Calculated properties

CaAs (P-62m) by DFT-PBEsol -> atomic volume 25.7 Å^3/atom [lab value: volume = 26.39 Å³/atom (diffraction)]
RbCrC2O6 (R-3), B substituting for C, 1 in 8 by r²SCAN+rVV10 -> substitution energy E_sub -1.60 eV
Ti4SnBiN2 (P-6m2), neutral titanium vacancy (site 1 of 2), 32-atom cell, chemical potentials of the pure elements by DFT-PBEsol (remark: doubtful) -> formation energy 2.06 eV
Mg2TaN3 (C2/m), Zr substituting for Ta, 1 in 6 by DFT-PBEsol -> calculated widest band gap in the vicinity of the Fermi level 1.251 eV, calculated gap between the highest occupied and lowest unoccupied levels 0.000 eV
BaCuCrTe3 (P21/m) by DFT (r2SCAN) -> calculated gap between the highest occupied and lowest unoccupied levels 0.000 eV
CoRu3Ni3 (Imm2) by PET-OMat-S (machine-learned potential) -> E_f 0.13 eV/atom
RuAl3 (P42/mnm) by hybrid DFT (HSE06) -> atomic volume 17.1 Å^3/atom
TiRhSi (Pnma), (100) surface, 6.2 Å thick by DFT-PBEsol -> E_surf 2.61 J/m^2